Calculated properties

When CdSiAs2 (chalcopyrite, I-42d) is measured, the band gap is 1.55 eV. G0W0 from HSE06 predicts that CdSiAs2 (Pna21) (start: HSE06) has a smallest direct quasiparticle gap from G0W0 on top of HSE06 of 1.88 eV and a G0W0 offset of the lowest direct gap above the band gap (HSE06 starting point) of 0.00 eV.
G0W0 from HSE06 gives ordered Cs0.5K0.5H (P63/mmc) (start: HSE06) a smallest direct quasiparticle gap from G0W0 on top of HSE06 of 5.29 eV and a G0W0 offset of the lowest direct gap above the band gap (HSE06 starting point) of 0.00 eV.
G0W0 from HSE06 predicts that BaBiF6 (P1) has a smallest direct quasiparticle gap from G0W0 on top of HSE06 of 4.76 eV and a G0W0 offset of the lowest direct gap above the band gap (HSE06 starting point) of 0.27 eV.
G0W0 from HSE06 gives K3NCl6 (C2/m) (start: HSE06) a smallest direct quasiparticle gap from G0W0 on top of HSE06 of 5.87 eV and a G0W0 offset of the lowest direct gap above the band gap (HSE06 starting point) of 0.00 eV.
G0W0 from HSE06 predicts that LiScPb (F-43m) (start: HSE06) has a smallest direct quasiparticle gap from G0W0 on top of HSE06 of 1.52 eV and a G0W0 offset of the lowest direct gap above the band gap (HSE06 starting point) of 0.37 eV.
G0W0 from HSE06 gives CsK2Bi (Fm-3m) (start: HSE06) a smallest direct quasiparticle gap from G0W0 on top of HSE06 of 1.57 eV and a G0W0 offset of the lowest direct gap above the band gap (HSE06 starting point) of 0.00 eV.
Measurements on InBr (Cmcm) find a smallest direct gap of 2.33 eV (2 K, polarised reflection). G0W0 from HSE06 predicts that InBr (Cmcm) has a smallest direct quasiparticle gap from G0W0 on top of HSE06 of 2.32 eV and a G0W0 offset of the lowest direct gap above the band gap (HSE06 starting point) of 0.43 eV.
G0W0 from HSE06 predicts that KTlH2S2 (I4/m) has a smallest direct quasiparticle gap from G0W0 on top of HSE06 of 3.79 eV and a G0W0 offset of the lowest direct gap above the band gap (HSE06 starting point) of 0.00 eV.